Benchmark for rhombohedral Bi2Se3

Cohesive energy. In the lab it is 2.62 eV per atom (heats of formation). Calculations give 2.88 eV/atom with diffusion Monte Carlo, on the r2SCAN+rVV10 structure, 3.04 eV/atom with AFQMC, on the r2SCAN+rVV10 structure, 3.08 eV/atom with r2SCAN+rVV10, 2.98 eV/atom with DFT (PBE), 2.84 eV/atom with RPA, on the r2SCAN+rVV10 structure and 2.86 eV/atom with r2SCAN meta-GGA.

Debye temperature. Experiment gives 180 K and 182 K (0 K). Calculations give 182 K with vdW-DF-cx, 181 K with vdW-DF3-opt2, 151 K with vdW-DF2, 176 K with rev-vdW-DF2, 163 K with r2SCAN+D4, 162 K with OFR2, 195 K with revPBE+D3, 69.3 K with DFT (PBE), 137 K with revTPSS, 111 K with BEEF-vdW, 138 K with r2SCAN meta-GGA, 170 K with DFT (PBEsol), 192 K with DFT-LDA and 175 K with optB86b-vdW.

Thermal expansion at 300 K. In the lab it is 13.67 10⁻⁶/K (at 270 K, by x-ray diffraction, on a powder). Calculations give 14.5 10⁻⁶/K with r2SCAN+rVV10.